Computed values

Formula  Space group  Case  Functional  Atomic volume [Å³/atom]  measured
tellurium(IV) iodide  I4_1/amd  +1.2% isotropic strain within the (001) plane  SevenNet-0+D3(BJ) (machine-learned potential)  41.4  -
Ta7Co6  R-3m  at 1.5 GPa  EAM (force field)  14.5  -
Mo4Co3Ni3  P3m1  -  MACE-MPA-0 (machine-learned potential)  13.0  -
Hf4InC2Sb  P-6m2  -  r2SCAN  17.4  -
CsCl-type lead monoselenide  -  -  HSE06  26.4  PbSe (Fm-3m): volume = 28.71 Å³/atom (diffraction)
K2CaCd2Te4  C2/m  -  r2SCAN  35.3  -
C3I3N3  R-3c  at 3 GPa  HSE06+D3  19.2  -
BaMgSeSO8  R3  at 5 GPa  r2SCAN  12.2  -